| Formula | Space group | Case | measured | Method | Result |
|---|---|---|---|---|---|
| Sr2ZnNBi | P2_1/m | - | - | BLYP | calculated minimum direct energy gap 0.224 eV |
| Ag2CdZrS4 | I-42m | - | - | HSE | calculated minimum direct energy gap 2.551 eV |
| LuAgOSe | P4/nmm | - | - | HSE | calculated minimum direct energy gap 1.820 eV |
| SrCuTeF | P4/nmm | uniaxial [100] strain of +2.4% | - | HSE | calculated minimum direct energy gap 2.361 eV |
| KInO2 | P6_3/mmc | - | - | HSE | calculated minimum direct energy gap 3.814 eV; VRH shear modulus G 51.59 GPa; E_VRH 131.9 GPa; single-crystal elastic constant C11 198.6 GPa; single-crystal elastic constant C12 78.13 GPa; single-crystal elastic constant C13 43.23 GPa |
| WSeCl4 | P-1 | constrained to the WSCl4 lattice | - | HSE06+D3(BJ) | calculated minimum direct energy gap 2.253 eV |
| In2Sb2S3Se3 | R3m | -1% biaxial strain in the (0001) plane | - | DSH | calculated minimum direct energy gap 1.471 eV |
| CuPN2 | I-42d | +2.25% strain along [110], no Poisson relaxation | - | HSE | calculated minimum direct energy gap 3.715 eV |
| Bi2Sb2SSeTe4 | Cm | uniaxial [001] strain of +2% | - | HSE06+D3(BJ) | calculated minimum direct energy gap 0.704 eV |
| BeZn3S4 | P-4m2 | - | - | GGA-PBEsol | calculated minimum direct energy gap 2.602 eV |
| AgGaSe2 | P-4m2 | - | AgGaSe2 (I-42d): band gap 1.8 eV (powder, optical band gap) | r²SCAN | calculated minimum direct energy gap 0.326 eV |
| CsBr3 | P-1 | - | - | HSE | calculated minimum direct energy gap 2.918 eV |